Calculated properties

At the PET-MAD-S 1.6 (machine-learned potential) level, AgTlTe (Pnma) shows a cell volume per atom of 28.5 Å^3/atom. In experiments on AgTlTe (Pnma), the volume is 27.63 Å³/atom (diffraction).
According to DFT-LDA, InGaAsSb (Pmm2, no. 25) has a lowest zone-center optical phonon frequency (negative if imaginary) of 47.24 cm-1.
At the GGA-PBEsol level, LiPd (P-6m2, no. 187) ((10-10)-plane biaxial strain: +3%) (remark: without LO-TO splitting) shows a highest-frequency Γ mode without LO–TO splitting of 370 cm-1.
At the GGA-PBEsol level, ordered Sc₀.₇₅Al₀.₂₅N (Cmmm, no. 65) shows a cell volume per atom of 10.5 Å^3/atom.